First-principles data

In experiments on LaMnO3 (Pnma), the ordered moment is 3.87 μB (for Mn).
Q: What does r2SCAN+U give for LaMnO3 (P4/mbm)?
A: The site moments (Mn) is 3.48 μB.

Q: What does r2SCAN meta-GGA give for IrMn2Ti3 (P4/mmm)?
A: The site moments (Mn) is 1.10 μB and the site moments (Ir) is 0.04 μB.

Task: estimate the r2SCAN+U result for Br2Cl4K2Pu (C2/m).
Answer: site moments (Pu) 3.89 μB and site moments (Br) -0.03 μB

In experiments on CrGe2LiO6 (P21/c), the ordered moment is 2.33 μB (for Cr).
Q: What does r2SCAN+U give for CrGe2LiO6 (C2/c)?
A: The site moments (Cr) is 2.39 μB.

Task: estimate the r2SCAN meta-GGA result for Ta2FeCo9 (P4/mmm).
Answer: site moments (Ta) -0.27 μB and site moments (Fe) 3.01 μB

Q: What does r2SCAN meta-GGA give for AsCeNi (P-6m2)?
A: The site moments (Ce) is 0.88 μB and the site moments (Ni) is -0.15 μB.

Task: estimate the r2SCAN meta-GGA result for KPdNp2S4 (Cmcm).
Answer: site moments (Pd) -0.18 μB and site moments (Np) 3.39 μB

Q: What does r2SCAN meta-GGA give for CoCuHf2 (P4/mmm)?
A: The site moments (Hf) is -0.22 μB, the site moments (Co) is 1.49 μB and the site moments (Cu) is -0.08 μB.